First-principles data

| Formula | Symmetry | System | Theory | Remark | Result | observed |
|---|---|---|---|---|---|---|
| C7H9N | Fdd2 | at 0.5 GPa | r2SCAN+D3(BJ) | - | cell volume per atom 8.6 Å3/atom | C7H9N (Fdd2) at ambient pressure: volume = 9.48 Å³/atom (120 K, diffraction) |
| Hf2FePtSb2 | I-42d | (001)-plane biaxial strain: -2.4% | MACE-MPA-0 (machine-learned potential) | - | energy difference ΔE with respect to the unstrained lattice 15.96 meV atom⁻¹; avg. in-plane stress (+ = tension) -5.464 GPa | - |
| WPdSi | Pnma | keeping the TiPdSi lattice | DFT (r2SCAN) | - | electronic DOS in a window of about ±0.4 eV centered on the Fermi energy 0.516 states/eV per atom | - |
| CaLaPt2Ni6B2 | P6/mmm | +1% biaxial strain in the (0001) plane | DFT (r2SCAN) | - | unit-cell parameter a 5.208 Å; lattice constant c 6.985 Å; mass density 9.544 g/cm³; mean distance to the closest neighbouring atom 2.271 Å; min. La–1NN distance 3.007 Å; largest La–ligand distance in the first coordination shell 3.007 Å | - |
| NbTa2W8 | C2/m | - | DFT (r2SCAN) | - | bulk modulus 284 GPa | - |
| Al5PAs3Sb | Imm2 | - | PET-OMAD-S (machine-learned potential) | - | θD^el 356.9 K | - |
| AgCr4MnSe8 | F-43m | - | PET-OMat-S (machine-learned potential) | - | lowest optical phonon frequency at Γ (imaginary shown as negative) 81.11 cm^-1 | - |
| ZrSn2PtSe8 | P2/m | - | rev-vdW-DF2 | - | cell volume per atom 25.3 Å3/atom | - |
| K3MnO4 | I-42m | - | hybrid DFT (HSE06) | - | ΔHf -1.56 eV atom⁻¹ | - |
| Mg3Pb3Cu4In4 | C2/m | C2/m-type order, 75% pairs of dissimilar atoms | DFT (r2SCAN) | doubtful: it includes the strain energy of another functional's geometry | energy relative to the C2/m ordering with 100% unlike pairs 11.48 meV atom⁻¹ | - |
| CaPbCu4O6 | P2_1/m | - | SevenNet-l3i5 (machine-learned potential) | - | cell volume per atom 13.5 Å3/atom | - |
| MgZn2InGaO6 | Pm | (001)-plane biaxial strain: +1% | AM05 | - | calculated smallest valence-to-conduction band gap at the same k-point 1.082 eV | - |